Computed values

Within PBEsol, Rh4GaGe3 (R3) (on the lattice of Fe4GaGe3) is found to have a density of states within about 0.2 eV of the Fermi level of 0.495 states/eV per atom.

TiHfN2 (R-3m) (at 8 GPa) was studied in LAK, where its calculated band gap equals 0.00 eV.

Bi-I was studied in WC, where its volume equals 34.7 Å³/atom. When Bi (R-3m) is measured, the volume is 35.07 Å³/atom (78 K, diffraction).

InGa3As3Bi (R3m) was studied in PBEsol, where its energy of formation equals -0.12 eV/atom.

Y3CuAg2Mg3 (P-62m) was studied in PET-MAD-S 1.6 (machine-learned potential), where its lowest optical phonon at the zone centre (negative if imaginary) equals 74.61 cm⁻¹.

Co8Fe4SnSi3 (Pm-3m) was studied in r²SCAN-L, where its density of states within about 0.4 eV of the Fermi level equals 0.785 states/eV per atom, its spin polarisation near the Fermi level equals -54.40 % and its largest spin moment on one atom equals 2.952 μB.

Within HSE06, ScInC3N6 (Cm) is found to have an onset of strong absorption (10 per μm) of 3.695 eV, a reflectance at 589 nm of 15.48 %, a refractive index at 589 nm of 2.298, an extinction coefficient at 589 nm of 0.000, a refractive index at 193 nm of 1.852 and an extinction coefficient at 193 nm of 1.111.

Pt2Pd3Cu (P4/mmm) was studied in PET-OMat-S (machine-learned potential) (remark: without LO-TO splitting), where its top optical phonon equals 221 cm-1.

GeSi4C5 (P3m1) was studied in LDA, where its hole mass (harmonic mean over directions) equals 0.574 m_e.

RuIrCo (P3m1) (at 8 GPa) was studied in PBEsol+DMFT, where its largest lasting moment of a d shell in the paramagnet equals 0.589 μB, its largest instantaneous moment of a d shell equals 1.578 μB and its mass enhancement of the quasiparticles equals 1.637.

Within MS1, Ca2PtPdPb4 (Amm2) (remark: doubtful: it includes the strain energy of another functional's geometry) is found to have an energy of formation of -0.57 eV/atom.

Within LDA, Mn3Ge (Pm-3m) is found to have an elastic constant C11 of 271.6 GPa, an elastic constant C12 of 213.6 GPa, an elastic constant C44 of 144.7 GPa and a Poisson's ratio (Hill average) of 0.351.